DFT results

Q: What does r²SCAN give for orthorhombic Nb<sub>2</sub>HfCa<sub>2</sub>RbCsO<sub>10</sub> (space group Pmc2<sub>1</sub>, orthorhombic)?
A: The calculated E<sub>gap</sub> is 2.65 eV.

Task: estimate the r²SCAN result for the (10-12) surface of Hf5GaGe3 (space group P63/mcm).
Answer: surface energy γ 1.80 J m⁻²

Q: What does HSE give for Sc2Hf3Ir3Cu2Sn2Sb3 (space group Imm2)?
A: The calculated E<sub>gap</sub> is 0.75 eV.

Task: estimate the r²SCAN result for orthorhombic Mn<sub>2</sub>WB<sub>4</sub> (space group Immm, orthorhombic).
Answer: maximum on-site magnetic moment 2.16 μB, saturation magnetization 0.82 T, magnitude of the spin polarisation P at the Fermi energy 29 % and energy of the lowest non-ferromagnetic order relative to the ferromagnetic state 19 meV per magnetic atom

Task: estimate the r2SCAN+rVV10 result for hexagonal InTa<sub>3</sub>C<sub>2</sub> (space group P6<sub>3</sub>/mmc, hexagonal).
Answer: formation energy -0.58 eV per atom

Q: What does r2SCAN+rVV10 give for orthorhombic VO<sub>2</sub>F (space group Pcca, orthorhombic)?
A: The modulus of rigidity (G) is 28 GPa and the Young's modulus (Y) is 73 GPa.

Q: What does r²SCAN give for the (20-25) surface of CaY7Ag2Si6As4 (space group R3m)?
A: The surface energy γ is 0.93 J m⁻².

Q: What does r²SCAN give for triclinic Ti<sub>4</sub>N<sub>5</sub> (space group P-1, triclinic)?
A: The net magnetic moment μ is 0.00 Bohr magnetons per atom.

Task: estimate the r²SCAN result for rhombohedral Pd<sub>3</sub>Cl<sub>8</sub> (space group R-3m, rhombohedral).
Answer: mean atomic volume 24.0 Å³ per atom

Q: What does DD-RSH-CAM give for Be3B2N4 (space group P63mc)?
A: The calculated E<sub>gap</sub> is 5.98 eV.

Task: estimate the r²SCAN result for CaRh2Sn (space group Fm-3m).
Answer: net magnetic moment μ 0.00 Bohr magnetons per atom

Task: estimate the r²SCAN result for Sr2Mn2O4Se (space group Pnma).
Answer: bulk modulus B<sub>0</sub> 75 GPa

Task: estimate the r²SCAN result for monoclinic AlNiLiBr<sub>6</sub> (space group C2, monoclinic).
Answer: crystallographic density D<sub>x</sub> 4.11 g/cc, formation energy ΔE<sub>cp</sub> relative to the most competing phases 26 meV atom⁻¹ and cohesive energy 3.16 eV per atom

Task: estimate the r²SCAN result for Ca6BeTh6F30 (space group R-3).
Answer: r2SCAN electronic dielectric constant 3.37

Task: estimate the r²SCAN result for orthorhombic Mn<sub>3</sub>B<sub>4</sub> (space group Immm, orthorhombic).
Answer: mean atomic volume 8.1 Å³ per atom
Measurements on Mn3B4 (Immm) find a volume of 8.24 Å³/atom (diffraction).

Task: estimate the G0W0 with the Bethe-Salpeter equation (from r2SCAN) result for orthorhombic Ge<sub>2</sub>ON<sub>2</sub> (space group Cmc2<sub>1</sub>, orthorhombic).
Answer: lowest direct exciton energy (G0W0+BSE) 4.95 eV and calculated binding energy of the exciton associated with the optical gap 0.33 eV

Task: estimate the RPBE result for L10 HgPt (slab: large).
Answer: RPBE adsorption energy of H -0.06 eV

Task: estimate the HSE result for orthorhombic CuY<sub>2</sub>CsSe<sub>4</sub> (space group Cmcm, orthorhombic).
Answer: calculated E<sub>gap</sub> 1.84 eV

Task: estimate the r2SCAN+rVV10 result for cubic Bi<sub>12</sub>Ir<sub>4</sub>Ba (space group Im-3, cubic).
Answer: bulk modulus B<sub>0</sub> 86 GPa

Q: What does r²SCAN give for tetragonal Sn<sub>2</sub>Pd (space group I4/mcm, tetragonal)?
A: The net magnetic moment μ is 0.00 Bohr magnetons per atom.

Task: estimate the GGA-PBEsol result for orthorhombic BeReTi<sub>2</sub> (space group Pmma, orthorhombic).
Answer: formation energy -0.29 eV per atom

Q: What does r²SCAN give for La3Ga3Mo2O12 (space group P1)?
A: The maximum on-site magnetic moment is 1.45 μB, the saturation magnetization is 0.19 T and the energy of the lowest non-ferromagnetic order relative to the ferromagnetic state is 4 meV per magnetic atom.

Q: What does HSE give for triclinic Ga<sub>3</sub>ZnON<sub>3</sub> (space group P1, triclinic)?
A: The calculated E<sub>gap</sub> is 2.65 eV.

Q: What does a fit to the RPA's screening (on r2SCAN's bands) give for LiNbO3-type SnMgO<sub>3</sub>?
A: The screening wave vector is 1.43 Å⁻¹.